hexagonal NaHg2O2I (No. 180) by HSE06 hybrid DFT → calculated E_gap 2.55 eV
orthorhombic Sr3AcSb2N (No. 71) by HSE06 hybrid DFT → calculated E_gap 1.04 eV
BaMnO3 (P63cm) by r²SCAN+U → calculated E_gap 2.87 eV
LaCoCuAl5 (Imm2) by r2SCAN meta-GGA → calculated E_gap 0.00 eV
monoclinic Ca4BiSbI2 (No. 10) by HSE06 hybrid DFT → calculated E_gap 1.61 eV
UGeS (P4/nmm) by HSE06 hybrid DFT → calculated E_gap 0.00 eV
La7Ir2Te2 (Imm2) by r2SCAN meta-GGA → calculated E_gap 0.00 eV
triclinic MgV4O10 (No. 2) by HSE06 hybrid DFT → calculated E_gap 3.07 eV
tetragonal Hg2GeTe4 (No. 82) by r²SCAN+rVV10 → calculated E_gap 0.43 eV; vs expt.: band gap 0.4 eV (polycrystal, Goldsmid-Sharp estimate from the measured Seebeck maximum)
monoclinic Na2Au2ThTe4 (No. 12) by HSE06 hybrid DFT → calculated E_gap 0.53 eV
monoclinic Fr4AmO5 (No. 5) by HSE06 hybrid DFT → calculated E_gap 2.18 eV
orthorhombic SrAlON (No. 29) by HSE06 hybrid DFT → calculated E_gap 3.34 eV